First-principles data

crystal & symmetry & system & theory & result & experiment \\
\hline
V$_{7}$Ge & I4/mmm, #139 & - & r²SCAN & cell parameter a 4.231 Å; c-axis lattice parameter 11.95 Å; density ρ 6.662 g/cm³; mean nearest-neighbour distance 2.565 Å; shortest interatomic distance 2.545 Å & - \\
CuGa$_{4}$AlO$_{8}$ & F$\bar{4}$3m, #216 & - & r²SCAN & cell parameter a 8.271 Å & - \\
altaite (PbTe) & - & arsenic-on-lead substitution (AsPb), 1 out of 16 & r²SCAN & cell parameter a 6.529 Å; ⟨d$_{NN}$⟩ (dopant site, 6-fold coordination) 3.156 Å; volumetric strain based on volume per atom -0.400 % & - \\
WC-type RuB & - & magnesium-on-ruthenium substitution (MgRu), 1 out of 18 & r²SCAN & cell parameter a 2.869 Å; c-axis lattice parameter 2.849 Å; ⟨d$_{NN}$⟩ (dopant site, 6-fold coordination) 2.284 Å; volumetric strain based on volume per atom 0.989 % & - \\
CaYZn10 & Pmmm & Li substituting for Zn (site 2 of 5), 1 in 20 & r²SCAN & cell parameter a 4.168 Å; unit-cell edge length b 5.252 Å; c-axis lattice parameter 9.269 Å; ⟨d$_{NN}$⟩ (dopant site, 8-fold coordination) 2.655 Å; volumetric strain based on volume per atom 0.333 % & - \\
Ti3Ni4 & R-3 & Li substituting for Ti, 1 in 12 & r²SCAN & cell parameter a 11.13 Å; c-axis lattice parameter 5.008 Å; ⟨d$_{NN}$⟩ (dopant site, 10-fold coordination) 2.602 Å; volumetric strain based on volume per atom -1.086 % & - \\
CoAgCu3 & R3m & - & PBEsol & cell parameter a 2.601 Å; c-axis lattice parameter 31.62 Å & - \\
InGa$_{5}$Te$_{4}$S$_{2}$ & Cm, #8 & - & r2SCAN+D3(BJ) & cell parameter a 17.37 Å; unit-cell edge length b 3.973 Å; c-axis lattice parameter 10.41 Å; β angle of the conventional unit cell 107.3 degrees & - \\
LaBiO$_{2}$Te & I4mm, #107 & lead-on-bismuth substitution (PbBi), 1 out of 5 & r²SCAN & cell parameter a 4.076 Å; c-axis lattice parameter 13.20 Å; ⟨d$_{NN}$⟩ (dopant site, 4-fold coordination) 2.523 Å; volumetric strain based on volume per atom 2.921 % & - \\
Ca$_{3}$Ag$_{2}$Al$_{9}$ & C2/m, #12 & mercury-on-aluminum substitution (HgAl) (8-fold site), 1 out of 18 & r²SCAN & cell parameter a 13.57 Å; unit-cell edge length b 9.963 Å; c-axis lattice parameter 4.431 Å; ⟨d$_{NN}$⟩ (dopant site, 8-fold coordination) 2.922 Å; volumetric strain based on volume per atom 1.041 % & - \\
Rh2Pt & Pnma & - & r²SCAN & cell parameter a 5.438 Å; unit-cell edge length b 3.853 Å; c-axis lattice parameter 8.155 Å; density ρ 15.59 g/cm³; mean nearest-neighbour distance 2.694 Å; shortest interatomic distance 2.690 Å & - \\
K$_{3}$Ta$_{2}$FeO$_{9}$ & P$\bar{3}$m1, #164 & - & r²SCAN & cell parameter a 5.512 Å; c-axis lattice parameter 6.751 Å & - \\
2H-WSe$_{2}$ & P6$_{3}$/mmc, #194 & silicon-on-tungsten substitution (SiW), 1 out of 8 & rVV10 & cell parameter a 3.400 Å; c-axis lattice parameter 13.02 Å; ⟨d$_{NN}$⟩ (dopant site, 6-fold coordination) 2.542 Å; volumetric strain based on volume per atom 1.581 % & - \\
SnSi$_{3}$ & P$\bar{4}$m2, #115 & - & r²SCAN & cell parameter a 4.034 Å; c-axis lattice parameter 17.28 Å & - \\
InGaAsSb & P222$_{1}$, #17 & - & r²SCAN & cell parameter a 6.117 Å; unit-cell edge length b 6.159 Å; c-axis lattice parameter 6.095 Å; density ρ 5.514 g/cm³; mean nearest-neighbour distance 2.591 Å; shortest interatomic distance 2.522 Å & - \\
karrooite (MgTi$_{2}$O$_{5}$) & - & - & r²SCAN & cell parameter a 3.729 Å; unit-cell edge length b 9.724 Å; c-axis lattice parameter 10.02 Å & a = 3.745, b = 9.728, c = 9.99 Å (diffraction, on the paper's own axes) \\
Ca$_{2}$RuPt$_{3}$Si$_{4}$ & P$\bar{4}$m2, #115 & - & r²SCAN & cell parameter a 4.130 Å; c-axis lattice parameter 10.02 Å & - \\
α-NiMoO$_{4}$ & - & tantalum-on-nickel substitution (TaNi) (site 1 of 2), 1 out of 4 & r²SCAN & cell parameter a 9.629 Å; unit-cell edge length b 8.707 Å; c-axis lattice parameter 7.825 Å; ⟨d$_{NN}$⟩ (dopant site, 6-fold coordination) 2.004 Å; volumetric strain based on volume per atom 2.413 % & - \\
Sr2MgZn & R3m & Cu substituting for Mg, 1 in 7 & PBEsol & cell parameter a 4.676 Å; c-axis lattice parameter 22.77 Å; ⟨d$_{NN}$⟩ (dopant site, 3-fold coordination) 2.539 Å; volumetric strain based on volume per atom -1.988 % & - \\
Cs$_{3}$FeBr$_{5}$ & I4/mcm, #140 & gallium-on-iron substitution (GaFe), 1 out of 4 & r²SCAN & cell parameter a 9.659 Å; c-axis lattice parameter 15.38 Å; ⟨d$_{NN}$⟩ (dopant site, 4-fold coordination) 2.371 Å; volumetric strain based on volume per atom 0.510 % & - \\
Sr$_{2}$Pd$_{2}$In$_{3}$ & C2/m, #12 & tin-on-indium substitution (SnIn) (4-fold site), 1 out of 12 & r²SCAN & cell parameter a 11.16 Å; unit-cell edge length b 4.496 Å; c-axis lattice parameter 7.905 Å; ⟨d$_{NN}$⟩ (dopant site, 4-fold coordination) 2.756 Å; volumetric strain based on volume per atom -0.222 % & - \\
In$_{2}$AlN$_{2}$As & Imm2, #44 & mercury-on-indium substitution (HgIn), 1 out of 10 & r²SCAN & cell parameter a 3.614 Å; unit-cell edge length b 10.61 Å; c-axis lattice parameter 5.402 Å; ⟨d$_{NN}$⟩ (dopant site, 3-fold coordination) 2.356 Å; volumetric strain based on volume per atom 0.273 % & - \\
MgC$_{2}$ & P4$_{2}$/mnm, #136 & palladium-on-magnesium substitution (PdMg), 1 out of 16 & HSE06 & cell parameter a 3.928 Å; c-axis lattice parameter 4.898 Å; volumetric strain based on volume per atom -0.997 % & - \\
orthorhombic RuB$_{2}$ & - & niobium-on-ruthenium substitution (NbRu), 1 out of 8 & r²SCAN & cell parameter a 2.893 Å; unit-cell edge length b 4.630 Å; c-axis lattice parameter 4.076 Å; ⟨d$_{NN}$⟩ (dopant site, 8-fold coordination) 2.262 Å; volumetric strain based on volume per atom 1.531 % & - \\